First-principles data

Q: What does DFT (r2SCAN) give for Al4HfIr5 (P4/mmm) (+0.75% uniaxial strain along [001])?
A: The atomic volume is 14 Å³/atom.

Q: What does rev-vdW-DF2 give for VSn2PtS8 (P-3m1) (spins alternating (10-10) planes)?
A: The atomic volume is 21 Å³/atom.

Q: What does PET-OMat-S (machine-learned potential) give for CoFeZn2Zr8 (I4/mmm)?
A: The atomic volume is 19 Å³/atom.

Q: What does BEEF-vdW give for CdIr3La2Si4 (P-4m2) (at 1.5 GPa)?
A: The atomic volume is 19 Å³/atom.

Q: What does PET-OMat-S (machine-learned potential) give for In4AlN4As (R3m) (-2.4% uniaxial strain along [0001])?
A: The atomic volume is 17 Å³/atom.

Q: What does r²SCAN+D3(BJ) give for C2H6Cl5TaTe (Cmc2_1)?
A: The atomic volume is 18 Å³/atom.
As measured, it has a volume of 17.25 Å³/atom (100 K, diffraction).

Task: estimate the PET-MAD-S 1.6+D3(BJ) (machine-learned potential) result for C5FeO5 (C2/c).
Answer: atomic volume 15 Å³/atom
Experimentally, C5FeO5 (C2/c) has a volume of 16.01 Å³/atom (diffraction).

Q: What does HSE06+D3 give for C4H6O2 (P2_1/c)?
A: The atomic volume is 9 Å³/atom.
As measured, it has a volume of 8.96 Å³/atom (180 K, diffraction).

Q: What does DFT-PBEsol give for Al3Co4Ti (P4/mmm) (-2.4% biaxial strain in the (110) plane)?
A: The atomic volume is 11 Å³/atom.

Task: estimate the TM result for Ca2InO6W (Fm-3m) (at 4 GPa).
Answer: atomic volume 13 Å³/atom

Task: estimate the SevenNet-l3i5 (machine-learned potential) result for Cl6LiNb (R-3).
Answer: atomic volume 26 Å³/atom

Q: What does SevenNet-0 (machine-learned potential) give for Be3Hg2Se3Te2 (Cm) (+1% uniaxial strain along [010])?
A: The atomic volume is 24 Å³/atom.

Q: What does PET-OMat-S (machine-learned potential) give for Zr2W2N3 (C2/m) (-0.8% uniaxial strain along [100])?
A: The atomic volume is 12 Å³/atom.

Task: estimate the SevenNet-0 (machine-learned potential) result for GaPu (I4/mmm) (remark: doubtful).
Answer: atomic volume 23 Å³/atom

Task: estimate the DFT (LDA) result for RuAl5 (P4/mmm).
Answer: atomic volume 15 Å³/atom

Q: What does PET-MAD-S 1.6 (machine-learned potential) give for hexagonal NNi3 (-1% uniaxial strain along [11-20])?
A: The atomic volume is 10 Å³/atom.

Task: estimate the DFT-PBEsol result for CoPt6Fe5 (Cmmm) (at 10 GPa).
Answer: atomic volume 13 Å³/atom

Q: What does GAM give for BiCu2LaO4 (P-3m1)?
A: The atomic volume is 19 Å³/atom.

Task: estimate the DFT (LDA) result for AlFeMnV (F-43m).
Answer: atomic volume 11 Å³/atom

Q: What does rVV10 give for C8H8O2Te2 (P-1) (-1% biaxial strain in the (001) plane)?
A: The atomic volume is 11 Å³/atom.

Q: What does PET-OMat-S (machine-learned potential) give for AlMoNb2 (Immm)?
A: The atomic volume is 17 Å³/atom.

Q: What does PET-OMAD-S (machine-learned potential) give for AlAu2Li (Fm-3m)?
A: The atomic volume is 15 Å³/atom.

Task: estimate the PET-OMat-S (machine-learned potential) result for Rb4NaAgLi2Te4 (I-42m).
Answer: atomic volume 35 Å³/atom

Task: estimate the HSE06+D3 result for C6H10F6N2Si (P2/c).
Answer: atomic volume 9 Å³/atom
Experimentally, it has a volume of 9.40 Å³/atom (100 K, diffraction).